When W₂MoO₉ (space group P4/mmm) is calculated with PBEsol, the volume is 13.8 Å³/atom.
When MgSnN₂ (space group P6̄m2) is calculated with PBE, the volume is 13.3 Å³/atom.
When Cd2MnTe3 (space group Cm) (+1% uniaxial strain along [010]) is calculated with PBEsol, the volume is 32.3 Å³/atom.
When ordered CdS₀.₅Se₀.₅ (space group Pm) (-1.5% uniaxial strain along [100]) is calculated with PET-MAD-S 1.6 (machine-learned potential), the volume is 26.9 Å³/atom.
When PtNi5 (space group Cmmm) (-1% uniaxial strain along [001]) is calculated with MEAM (force field), the volume is 11.6 Å³/atom.
When Ba₂LaFe₃O₉ (space group P3̄m1) (at 10 GPa) is calculated with LDA, the volume is 10.7 Å³/atom.
We ran PET-OMAD-S (machine-learned potential) on Li₂CO₃ (space group C2/m) and found that its volume is 9.0 Å³/atom. In experiments on Li2CO3 (C2/c), the volume is 9.74 Å³/atom (diffraction).
When In₂AuGaP₄ (space group Pmm2) (-1.2% biaxial strain in the (100) plane) is calculated with PET-MAD-S 1.6 (machine-learned potential), the volume is 22.8 Å³/atom.
We ran PBE on NaLiV₄O₈ (space group F4̄3m) and found that its volume is 10.7 Å³/atom.
We ran PBEsol on HfSnO₄ (space group Pmmn) (at 8 GPa) and found that its volume is 10.7 Å³/atom.
When ordered Ta₀.₅Nb₀.₅Ru₃ (space group P4/mmm) (+0.75% uniaxial strain along [100]) is calculated with PBEsol, the volume is 14.3 Å³/atom.
When ordered Ga₀.₇₅Al₀.₂₅As (space group Cm) is calculated with GFN1-xTB (tight binding), the volume is 23.4 Å³/atom.